Computed values

At the GAM level, ordered GaAs0.5Sb0.5 (P3m1, No. 156) (2 GPa) shows a volume per atom of 27.1 A^3/atom.

At the revTPSS level, zirconium aluminum carbide (ZrAlC2) (P4/mmm, No. 123) shows a volume per atom of 11.7 A^3/atom.

According to r2SCAN, ordered Sn0.25Si0.75O2 (Pmmm, No. 47) has a volume per atom of 8.9 A^3/atom.

At the PET-MAD-S 1.6 (machine-learned potential) level, titanium zirconium tantalum germanide (TiZrTa2Ge2) (I4mm, No. 107) shows a volume per atom of 17.9 A^3/atom.

According to r2SCAN, SrZnInGe2 (Imm2) has a volume per atom of 23.0 A^3/atom.

According to r2SCAN+rVV10, lead zirconium oxide (PbZrO3) (P21/m, No. 11) (4 GPa) has a volume per atom of 13.3 A^3/atom. In the lab, PbZrO3 (Pbam) at ambient pressure shows a volume of 14.27 Å³/atom (100 K, diffraction).

According to LDA, beta-Cu2HgI4 (I-42m, No. 121) has a volume per atom of 29.9 A^3/atom. Experimentally, it has a volume of 32.45 Å³/atom (diffraction).

At the HSE06 level, intermetallic AlSn3Cu2 (Fmm2, No. 42) (uniaxial strain ∥ [010]: -3.6%) shows a volume per atom of 19.2 A^3/atom.

According to SevenNet-l3i5 (machine-learned potential), yttrium scandium aluminum oxide (YScAl2O6) (R-3, No. 148) has a volume per atom of 12.0 A^3/atom.

According to HSE06, Ag4Ge2S2Te3Se (P1) has a volume per atom of 27.3 A^3/atom.

At the r2SCAN level, intermetallic TaVRh2 (P4/mmm, No. 123) shows a volume per atom of 14.5 A^3/atom.

According to vdW-DF-cx, intermetallic ScTaAl4 (F-43m, No. 216) has a volume per atom of 16.5 A^3/atom.

At the MACE-MPA-0 (machine-learned potential) level, lead niobium oxide (PbNb2O6) (C2/m, No. 12) shows a volume per atom of 15.6 A^3/atom. In experiments on PbNb2O6 (R3m), the volume is 13.62 Å³/atom (diffraction).

According to LDA, ordered Nb0.75Ta0.25 (Fm-3m, No. 225) has a volume per atom of 17.2 A^3/atom.

According to vdW-DF3-opt2, indium gallium aluminum antimonide (In2GaAlSb4) (R3m, No. 160) has a volume per atom of 32.3 A^3/atom.

According to MACE-MPA-0 (machine-learned potential), SnGeSSe (R3m, No. 160) (0.5 GPa) has a volume per atom of 24.1 A^3/atom.

According to SCAN, KAuSe2 (P4/mbm) has a volume per atom of 27.4 A^3/atom. Experiment gives it a volume of 27.16 Å³/atom (diffraction).

At the r2SCAN level, Ba2YAsO6 (Fm-3m, No. 225) shows a volume per atom of 13.8 A^3/atom.

At the r2SCANh+SOC level, barium calcium beryllium antimonide (BaCaBeSb2) (Cmc21, No. 36) (1 GPa) shows a volume per atom of 29.4 A^3/atom.

At the PET-MAD-S 1.6 (machine-learned potential) level, Lu6P3TeSe2 (C2/m) shows a volume per atom of 22.3 A^3/atom.

According to MS1, intermetallic Sr2BaAl (P4mm, No. 99) has a volume per atom of 46.1 A^3/atom.

According to r2SCAN, cesium nickel hydride (CsNiH) (Cmcm, No. 63) has a volume per atom of 23.2 A^3/atom.

According to BEEF-vdW, Hf4O2AsTe (P-6m2, No. 187) has a volume per atom of 16.8 A^3/atom.

At the vdW-DF3-opt1 level, CuC2N3 (Cmcm, No. 63) (remark: doubtful: it relaxed to a cell whose proportions differ from the given one's by over 8%) shows a volume per atom of 12.7 A^3/atom.